formula	symmetry	theory	remark	result	expt.
CsLiTe	Cmce, orthorhombic	HSE06	-	calculated E_g (direct) 3.04 eV	-
Mg2TaN3	C2/c, monoclinic	HSE06	-	average volume per atom 10 Å^3/atom	-
CrSi2	Fddd, orthorhombic	PBE	-	calculated energy band gap 0.0 eV	CrSi2 (C40, P6222): band gap = 0.35 eV (single crystal)
inverse tetragonal Heusler Mn2PtSn	-	r2SCAN	-	density ρ 10.67 g cm⁻³; E_coh per atom 4.20 eV/atom; density of states at the Fermi level 0.28 per eV per atom	-
Fe2RuSi	F-43m, cubic	r2SCAN	-	magnetic moment per atom 1.3 Bohr magnetons per atom	Fe2RuSi (Fm-3m): saturation moment per atom = 1.218 μB (saturation magnetization at 5 K)
CaPb4Te5	I4/mmm, tetragonal	HSE06	-	calculated E_g (direct) 1.44 eV	-
Cs2Li3GaO4	Ibam	PBE	-	magnetic moment per atom 0.0 Bohr magnetons per atom	-
Li2Sr	Fd-3m, cubic	r2SCAN	-	average volume per atom 33 Å^3/atom	-
elpasolite Na2LiAlH6	-	a fit to the RPA's screening (on r2SCAN's bands)	-	range-separation parameter μ 1.17 Å⁻¹	-
KBiO2	R-3m, rhombohedral	r2SCAN+rVV10	-	magnetic moment per atom 0.0 Bohr magnetons per atom	-
NaGaB2O5	Cc, monoclinic	r2SCAN	-	magnetic moment per atom 0.0 Bohr magnetons per atom	-
AuTl3	Pm-3m	r2SCAN	-	average volume per atom 27 Å^3/atom	-
FeRh2O4(OH)	Imm2, orthorhombic	r2SCAN+rVV10	-	magnetic moment per atom 0.0 Bohr magnetons per atom	-
FeOCl	Pca2_1, orthorhombic	r2SCAN+rVV10	-	max. atomic moment 3.56 μ_B; J_s 0.00 T; energy gain of the FM state over the most stable alternative spin configuration -296 meV per magnetic atom	-
ordered Ta0.5Nb0.5BO4	I-4m2, tetragonal	r2SCAN	-	density ρ 6.61 g cm⁻³; energy relative to the most stable decomposition products 0 meV/atom; E_coh per atom 6.99 eV/atom	-
SmOCl	P4/nmm, tetragonal	PBE	4f levels left out	calculated E_g (direct) 4.90 eV	-
Li2Ti2O5	C2/m, monoclinic	the learned potential PET-MAD, at its own relaxed structure and not DFT's	-	volume V from ML-potential-only geometry optimization 9.81 Å^3/atom; ΔE_f (MLIP-only relaxation) -3.019 eV/atom; ΔE_hull from MLFF-only structural relaxation 23 meV/atom	-
EuB3O6	C2/c, monoclinic	the Hubbard-I limit (on PBEsol, with multiplets scaled to measurement)	-	Δ_CT (occupied bands → 4f states) 3.0 eV; mean lanthanide oxidation state in the Hubbard-I limit 3	-
MgAl2C2	P6_3/mmc, hexagonal	r2SCAN	-	density ρ 2.77 g cm⁻³; energy relative to the most stable decomposition products 344 meV/atom; E_coh per atom 4.67 eV/atom	-
K3AlZrBr10	P1, triclinic	r2SCAN	-	density ρ 2.90 g cm⁻³; energy relative to the most stable decomposition products 26 meV/atom; E_coh per atom 3.39 eV/atom	-
NaGdTiGeO6	P2_1, monoclinic	r2SCAN+U	-	ΔH_f -2.9 eV/atom	-
Cs2AgCrCl6	R-3m	r2SCAN	-	G 10 GPa; modulus of elasticity in tension 26 GPa	-
RaRuPdSb2	P4/nmm	r2SCAN	-	density ρ 8.56 g cm⁻³; E_coh per atom 3.98 eV/atom; density of states at the Fermi level 0.599 per eV per atom	-
vacancy-ordered double perovskite Cs2SnCl6	Fm-3m	r2SCAN+rVV10	-	ΔH_f -1.9 eV/atom	-
K2NiF4-type Rb2MgF4	I4/mmm	PBE0	-	calculated E_g (direct) 9.37 eV; density ρ 3.90 g cm⁻³; energy relative to the most stable decomposition products -10 meV/atom	-
BiSCl	Pnma, orthorhombic	r2SCAN	-	ΔH_f -0.8 eV/atom	formation enthalpy = -208 kJ/mol (give or take 0.023, at 298 K, from decomposition pressures)
KAgF3	Pnma, orthorhombic	a study of an altermagnet's splitting in HSE06 (with r2SCAN's k-mesh correction)	-	mean AM spin splitting at the HSE06 level 0.003 eV	-
ErCo2B2	Fddd, orthorhombic	PBE	-	B_0 179 GPa	-
CuO	I4/mmm	r2SCAN	-	magnetic moment per atom 0.0 Bohr magnetons per atom	-
Ag2Ba9As2S7	R-3m, rhombohedral	PBE	-	magnetic moment per atom 0.0 Bohr magnetons per atom	-
GeH2Br2	P1	r2SCAN+D4	-	density ρ 3.17 g cm⁻³; energy relative to the most stable decomposition products 39 meV/atom	-
beta-ZrNiH	Cmcm, orthorhombic	PBE	-	G 38 GPa; modulus of elasticity in tension 104 GPa	-